| formula | space group | system | measured | theory | result |
|---|---|---|---|---|---|
| Cs2LiTaO4 | Fddd | (012) surface | - | r²SCAN | E_surf 0.25 J m⁻² |
| Hf5ON4 | I4/m | (100) surface | - | r²SCAN | E_surf 1.88 J m⁻² |
| LiTaCo2 | Fm-3m | double counting: fixed, bands: r2scan, kelvin: 600 | - | r2SCAN+DMFT at 600 K with a fixed double counting | relative change in ρ at one-tenth of the assumed scattering rate 88 % |
| chalcopyrite CuInTe2 | - | - | band gap = 0.95 eV | HSE06 | calculated min. direct gap 1.02 eV |